Calculated properties

HSE predicts that Mg3Ga2O6 (No. 160) has a calculated band gap of 4.21 eV.
HISS+SOC predicts that WO3 (No. 57) (-1.5% uniaxial strain along [100]) has a calculated band gap of 3.24 eV. Experimentally, unstrained WO3 (P21/c) has a band gap of 2.7 eV (indirect).
GGA-PBEsol predicts that CsAgCaH4 (I4mm) (on the lattice of CsKCaH4) has a calculated band gap of 0.00 eV.
HSE gives ZrNiAgAl (No. 187) a calculated band gap of 0.00 eV.
revTPSS gives Ga2Se3 (No. 44) (on the lattice of Ga2S3) a calculated band gap of 1.04 eV. As measured, unstrained Ga2Se3 (β, Cc) has a band gap of 1.96 eV (300 K, indirect, electroabsorption).
DD-RSH-CAM predicts that Rb2ZrCl2Br4 (C2/m) (-2% uniaxial strain along [010]) has a calculated band gap of 5.58 eV.
revM06 gives CuInTe2 (I-42d) (-1.5% biaxial strain in the (110) plane, other dimensions held) a calculated band gap of 2.58 eV. In the lab, unstrained CuInTe2 (I-42d) shows a band gap of 0.95 eV.
HSE gives Hf3CB2 (No. 139) a calculated band gap of 0.00 eV.
BLYP gives TaRu2Al (No. 225) (on the lattice of TaCo2Al) a calculated band gap of 0.00 eV.
r²SCAN gives La2Pt2Zn (No. 71) a calculated band gap of 0.00 eV.
HSE predicts that SnPb5Si2 (No. 38) has a calculated band gap of 0.00 eV.
r2SCAN+D3(BJ)-ATM gives Mg2H2O3 (P-3m1) (-1% uniaxial strain along [11-20]) a calculated band gap of 4.79 eV.